| Compound | Space group | System | Theory | Volume per atom [Å^3/atom] | observed |
|---|---|---|---|---|---|
| beta-silicon nitride | - | +0.75% isotropic strain within the (11-20) plane | GFN1-xTB (tight binding) | 11 | unstrained Si3N4 (P63/m): volume 10.40 Å³/atom (295 K, diffraction) |
| B2 nitinol | Pm-3m, #221 | - | r2SCAN | 13 | TiNi (P21/m): volume 13.73 Å³/atom (diffraction) |
| rhombohedral scandium aluminate (ScAlO3) | R32, #155 | uniaxial strain ∥ [0001]: +2.4% | rigid-ion Morse (force field) | 10 | unstrained ScAlO3 (Pnma): volume 9.30 Å³/atom (293 K, diffraction) |
| orthorhombic lithium nickel phosphate (LiNiPO4) | Pnma, #62 | - | PBE+U | 10 | volume 9.81 Å³/atom (diffraction) |
| trigonal Au3Cu5Sb8 | P-3m1, #164 | -2% isotropic strain within the (0001) plane | MACE-MPA-0 (machine-learned potential) | 21 | - |
| rock-salt yttrium nitride | - | - | PBEsol | 14 | volume 14.50 Å³/atom (diffraction) |
| CdZn4S5 | R3m | -2.4% biaxial strain in the (10-10) plane | PBEsol | 20 | - |
| wurtzite SiGe | P63mc | - | PET-MAD-S 1.6 (machine-learned potential) | 21 | - |